Computed values

Formula & Space group & Method & Remark & Formation energy [eV per atom] & measured \\
\hline
Co$_{4}$PdPt$_{4}$Ni$_{4}$ & I4/m & optPBE-vdW & doubtful: it includes the strain energy of another functional's geometry & -0.02 & - \\
PdZrMoSe$_{6}$ & Cm & MS1 & doubtful: it includes the strain energy of another functional's geometry & -0.65 & - \\
CaPb$_{3}$O$_{2}$Po$_{2}$ & Imma & DFT (PBEsol) & - & -0.93 & - \\
VMoP$_{2}$ & P$\bar{3}$m1 & HSE06 hybrid DFT & doubtful: it includes the strain energy of another functional's geometry & -0.84 & - \\
SrZn2Ge2 & P4/nmm & PET-OMat-S (machine-learned potential) & - & -0.38 & - \\
Y$_{2}$ScZr$_{3}$N$_{6}$ & C2/m & HSE06 hybrid DFT & doubtful: it includes the strain energy of another functional's geometry & -1.89 & - \\
HfPd$_{3}$ & R$\bar{3}$m & TM & doubtful: it includes the strain energy of another functional's geometry & -0.85 & HfPd3 (P63/mmc): formation enthalpy -354 kJ/mol, or -0.917 eV per atom \\
Au$_{2}$GeSb & R$\bar{3}$m & r2SCAN meta-GGA & - & 0.07 & - \\
ordered CaAuAs$_{0.5}$Sb$_{0.5}$ & P3m1 & SevenNet-0 (machine-learned potential) & - & -0.84 & - \\
U$_{2}$W & I4/mmm & PBEsol+D3(BJ) & - & 0.25 & - \\
Na2MoCl5F & Cm & r2SCAN meta-GGA & - & -1.74 & - \\
ordered Cd$_{0.2}$Hg$_{0.2}$Zn$_{0.6}$Te & R3m & r2SCAN+D4 & - & -0.45 & - \\
Mo3B4 & Immm & HSE06 hybrid DFT & doubtful: it includes the strain energy of another functional's geometry & -0.45 & - \\
YAlC & Cmcm & DFT (PBEsol) & - & -0.45 & - \\
Li$_{2}$MgIn & Fm$\bar{3}$m & HSE06 hybrid DFT & doubtful: it includes the strain energy of another functional's geometry & -0.26 & - \\
Ag$_{3}$Cu & P4/nmm & HSE06 hybrid DFT & doubtful: it includes the strain energy of another functional's geometry & 0.04 & - \\